Calculated properties

vdW-DF3-opt2 run on HfGe3Si2N8 (C2/m, no. 12), neutral hafnium on the germanium site (6-fold site), simulation box of 28 atoms finished: calculated widest gap near the Fermi level = 0.639 eV, calculated gap between filled and empty levels = 0.639 eV
AM05 run on MgV2O5 (Cmcm, no. 63), cadmium-on-vanadium substitution, 12.5% Cd doping finished: calculated widest gap near the Fermi level = 1.056 eV, calculated gap between filled and empty levels = 0.000 eV
HSE06 run on Ca3Ga2P4 (C2/c) finished: calculated widest gap near the Fermi level = 1.677 eV, calculated gap between filled and empty levels = 1.677 eV
r2SCANh run on SiO2 (P2_12_12_1, no. 19), selenium-on-silicon substitution (site 2 of 2), on 1 of 8 sublattice sites finished: calculated widest gap near the Fermi level = 5.230 eV, calculated gap between filled and empty levels = 5.230 eV [experiment: undoped SiO2 (amorphous): band gap 8.9 eV (approximate)]
HISS run on RbTlI2 (R-3m, no. 166) finished: calculated widest gap near the Fermi level = 4.113 eV, calculated gap between filled and empty levels = 4.113 eV
HSE06 run on 1T-PtS2 (P-3m1, no. 164), cobalt-on-platinum substitution, 16.7% Co doping finished: calculated widest gap near the Fermi level = 0.551 eV, calculated gap between filled and empty levels = 0.000 eV [experiment: undoped PtS2 (P-3m1): band gap 0.95 eV (layer-type structure)]
HSE06+D3(BJ) run on CaSn2O3 (Pnma, no. 62), nitrogen-on-oxygen substitution (site 2 of 2), 8.33% N doping finished: calculated widest gap near the Fermi level = 0.951 eV, calculated gap between filled and empty levels = 0.750 eV, net spin moment of the cell = 1 μB, largest spin moment on one atom = 0.464 μB
r²SCAN run on CsGaS3 (P2_1/c, no. 14) finished: calculated widest gap near the Fermi level = 2.880 eV, calculated gap between filled and empty levels = 2.880 eV [experiment: band gap 2.78 eV (powder, optical absorption edge)]
optB86b-vdW run on MoO3-II, silver-on-molybdenum substitution, on 1 of 8 sublattice sites (remark: doubtful) finished: calculated widest gap near the Fermi level = 0.683 eV [experiment: undoped MoO3 (Pnma): band gap 2.9 eV]
rVV10 run on AgC4NH3I (P-1, no. 2) finished: calculated widest gap near the Fermi level = 1.525 eV, calculated gap between filled and empty levels = 1.525 eV [experiment: optical gap 2.92 eV (powder, diffuse reflectance)]
DSH run on Rb5CoTeO2 (P4/mmm) (remark: doubtful) finished: calculated widest gap near the Fermi level = 1.568 eV
DD-r2SCANH run on LaSF (Pnma, no. 62), selenium-on-sulfur substitution, 25% Se doping finished: calculated widest gap near the Fermi level = 4.540 eV, calculated gap between filled and empty levels = 4.540 eV [experiment: undoped LaSF (P4/nmm): band gap 2.71 eV (powder, diffuse reflectance)]
HSE06 run on Cd2GeAs4 (Pnma, no. 62), lead-on-arsenic substitution (3-fold site), on 1 of 16 sublattice sites (remark: doubtful: the k-points may have missed a band edge, or a crossing of bands) finished: calculated widest gap near the Fermi level = 0.689 eV, calculated gap between filled and empty levels = 0.000 eV
r2SCAN-L run on ordered Mg0.25Cd0.75Se (P-43m, no. 215), antimony-on-selenium substitution, on 1 of 16 sublattice sites finished: calculated widest gap near the Fermi level = 0.984 eV, calculated gap between filled and empty levels = 0.000 eV
DD-r2SCANH run on Sc3In3Ga2N8 (C2/m, no. 12), phosphorus-on-nitrogen substitution (site 5 of 5), on 1 of 24 sublattice sites finished: calculated widest gap near the Fermi level = 1.809 eV, calculated gap between filled and empty levels = 1.809 eV
rVV10 run on AgNCO (P2_1/m, no. 11), bismuth-on-carbon substitution, on 1 of 8 sublattice sites (remark: doubtful: the cell isn't fully relaxed) finished: calculated widest gap near the Fermi level = 1.373 eV, calculated gap between filled and empty levels = 0.600 eV